hexagonal GaTe in P63/mmc, sheet, 3 layers by PBE+D3(BJ) => calculated band gap 0.53 eV [experiment: GaTe (P63/mmc): smallest direct gap = 1.45 eV (film, optical transmission)]
TiSi2, (001) film, about 7 Å thick by PBE => calculated band gap 0.00 eV
orthorhombic TlF in Pbcm by LDA (VWN) => calculated band gap 2.78 eV
corundum-type In2O3(0001), 4.9 Å film by PBEsol+D3(BJ) => calculated band gap 1.22 eV [experiment: bulk In2O3 (corundum type, R-3c): band gap = 3.0 eV (approximate)]
KSbSe2(001) in P2/c, 18.8 Å film by HSE06@PBE => calculated band gap 1.70 eV
HfZrGeSiO8 in I-4 by PBEsol => calculated band gap 4.29 eV
BN in P-6m2, sheet, 1 layer by HSE06 => calculated band gap 5.66 eV [experiment: BN (P-6m2): optical gap = 5.83 eV (film, 1 layer, UV-vis absorption)]
MgZn2O3(010) in Imm2, 4.9 Å film by HSE06 => calculated band gap 3.42 eV [experiment: MgZn2O3 (alloy, P63mc): band gap = 3.99 eV (film, optical transmission)]
Ta2SnSe6 in C2/m by LDA => calculated band gap 0.00 eV
Cu2Al3(10-11) in R-3m, 7.3 Å film by r²SCAN+D3(BJ) => calculated band gap 0.00 eV
MgZnO2 in P4/mmm by GW (G0W0@PBE) => calculated band gap 3.22 eV [experiment: Mg0.5Zn0.5O (alloy): band gap = 4.5 eV (film)]
HgZnS2(11-20) in P3m1, 7.9 Å film by HSE06@PBE => calculated band gap 2.51 eV
ZnSiN2(11-20) in P3m1, 4.6 Å film by HSE06@PBE => calculated band gap 2.51 eV
Mg3ZnS3Se in Amm2 by PBE => calculated band gap 2.37 eV
Cd4HgSSe4(11-20) in R3m, 6.4 Å film by PBE => calculated band gap 1.44 eV
Cs3RbBa4I12 in Pm by LDA => calculated band gap 3.50 eV
AgBiS2 in R-3m by HSE06 => calculated band gap 1.81 eV [experiment: AgBiS2 (cubic distorted rocksalt, Fm-3m): optical gap = 0.9 eV (bulk)]
GaAlB2N4(010) in Cm, 5.7 Å film by PBEsol => calculated band gap 2.48 eV
YTeCl(11-20) in P63mc, 8.5 Å film by rSCAN => calculated band gap 2.13 eV
W3Mo2Si10 in Fmmm by PBEsol => calculated band gap 0.00 eV
In5Ga3Te2Se2S4 in P3m1 by LDA => calculated band gap 0.00 eV
PbCdSeTe in R3m, (11-20) surface, 6.4 Å film by HSEsol => calculated band gap 2.23 eV
Hf3N2O3 in Cmcm by r²SCAN+rVV10 => calculated band gap 3.73 eV
Hg2ZnTe3 in Imm2, (010) surface, 13.8 Å film by PBE => calculated band gap 0.52 eV